{"compound": "open-framework Si (Si24)", "space_group": "Cmcm", "system": "-3.6% uniaxial strain along [010]", "experimental value": "unstrained Si (Fd-3m): volume 20.02 Å³/atom (298 K, diffraction)", "method": "MACE-MPA-0 (machine-learned potential)", "volume per atom [A^3/atom]": 21.3}
{"compound": "MnNiAl", "space_group": "#194", "system": "uniaxial strain ∥ [1-100]: +2%", "method": "DFT (LDA)", "density of states within about 0.2 eV of the Fermi energy [states/eV per atom]": 0.689, "spin polarization around the Fermi energy [%]": -37.68, "largest local magnetic moment (spin contribution) [Bohr magnetons]": 2.965}
{"compound": "LiCuMn4S8", "space_group": "F-43m", "method": "SevenNet-l3i5 (machine-learned potential)", "bulk modulus B [GPa]": 78}
{"compound": "Nb2CoCuSn2", "space_group": "#156", "system": "uniaxial strain ∥ [1-100]: +1.5%", "method": "DFT-PBE", "calculated energy gap [eV]": 0.00}
{"compound": "ordered Hf0.5Zr0.5NbS4", "space_group": "#12", "method": "PET-OMAD-S (machine-learned potential)", "E_f [eV atom⁻¹]": -1.30}
{"compound": "ordered Sc0.25Ga0.5Al0.25N", "space_group": "#6", "method": "PET-OMAD-S+D3(BJ) (machine-learned potential)", "remark": "without LO-TO splitting", "highest phonon wavenumber at q = 0 (without LO–TO splitting) [cm-1]": 707}
{"compound": "Al2B4N5P", "space_group": "Cm", "method": "r2SCAN+rVV10", "E_f [eV atom⁻¹]": -0.78}
{"compound": "Ti2CN", "space_group": "#166", "system": "+1% (0001) biaxial strain", "method": "DFT-r2SCAN", "a [Å]": 3.057, "c-axis lattice parameter [Å]": 14.80, "density ρ [g/cm3]": 5.064, "mean distance to the closest neighbouring atom [Å]": 2.150, "minimum distance from Ti to its nearest neighbors [Å]": 2.147, "distance from Ti to its farthest first-shell neighbor [Å]": 2.160}
{"compound": "epsilon-GaTe", "experimental value": "GaTe (monoclinic, C2/m): density 5.44 g/cm³", "method": "rev-vdW-DF2", "density ρ [g/cm3]": 5.340, "mean distance to the closest neighbouring atom [Å]": 2.572, "a [Å]": 4.110, "c-axis lattice parameter [Å]": 16.78, "shortest Ga nearest-neighbor distance [Å]": 2.450}
{"compound": "wurtzite ZnS", "experimental value": "band gap 3.91 eV (2H, 2 K, gap at Gamma)", "method": "DFT-PBEsol", "calculated minimum vertical band gap [eV]": 2.357}
{"compound": "AgInSSe", "space_group": "#9", "system": "same cell size and shape as AgGaSSe", "method": "DFT-PBE", "calculated energy gap [eV]": 0.64}
{"compound": "In4P3As", "space_group": "R-3m", "method": "RPBE", "calculated energy gap [eV]": 0.00}
{"compound": "Zn2In2O5", "space_group": "P63/mmc", "system": "+3% biaxial strain in the (0001) plane", "method": "DFT-PBEsol", "volume per atom [A^3/atom]": 13.4}
{"compound": "PbZrO2I2", "space_group": "P4mm", "method": "SevenNet-0+D3(BJ) (machine-learned potential)", "Voigt–Reuss–Hill shear modulus [GPa]": 21.47, "VRH Young's modulus [GPa]": 54.99, "stiffness matrix element C11 [GPa]": 110.5, "stiffness matrix element C12 [GPa]": 41.69, "stiffness matrix element C13 [GPa]": 19.76, "stiffness matrix element C33 [GPa]": 43.13}
{"compound": "HgMg2SeTe2", "space_group": "#119", "method": "DFT-PBE", "remark": "without LO-TO splitting", "highest phonon wavenumber at q = 0 (without LO–TO splitting) [cm-1]": 267}
{"compound": "Ta2O5", "space_group": "#55", "method": "DFT-PBEsol", "remark": "without LO-TO splitting", "highest phonon wavenumber at q = 0 (without LO–TO splitting) [cm-1]": 1012}
{"compound": "ThFe4Al8", "space_group": "I4/mmm", "system": "-0.75% uniaxial strain along [110]", "method": "DFT-PBEsol", "average transverse strain [%]": 0.173}
{"compound": "ordered MgGa0.5Al1.5O4", "space_group": "#12", "method": "DFT-PBE", "E_f [eV atom⁻¹]": -2.73}
{"compound": "MgZnO2", "space_group": "P3m1", "system": "+3% biaxial strain in the (11-20) plane", "experimental value": "MgZnO2 (alloy, P63mc): band gap 4.5 eV (film)", "method": "GW (G0W0 from LDA)", "calculated minimum vertical band gap [eV]": 3.579}
{"compound": "WPF", "space_group": "#187", "method": "rev-vdW-DF2", "E_f [eV atom⁻¹]": -0.43}
{"compound": "ZrO2", "space_group": "Pca21", "system": "+0.8% uniaxial strain along [001]", "method": "DFT-PBE", "directional harmonic mean hole mass ⟨1/mh*⟩⁻¹ [m₀]": 1.936, "elastic strain energy [meV atom⁻¹]": 0.647, "σ_uniaxial (tensile > 0) [GPa]": 2.481}
{"compound": "La2ScAlO6", "space_group": "#87", "system": "+2% [100] uniaxial strain, lateral dimensions fixed", "method": "DFT-PBEsol", "directional harmonic mean hole mass ⟨1/mh*⟩⁻¹ [m₀]": 1.028, "elastic strain energy [meV atom⁻¹]": 3.936, "σ_uniaxial (tensile > 0) [GPa]": 5.591}
{"compound": "CoAgAl2", "space_group": "#156", "method": "DFT-PBEsol", "calculated energy gap [eV]": 0.00}
{"compound": "BaSrTi2O6", "space_group": "P4/mmm", "system": "-1.5% uniaxial strain along [001]", "method": "DFT-PBE", "average transverse strain [%]": 0.386}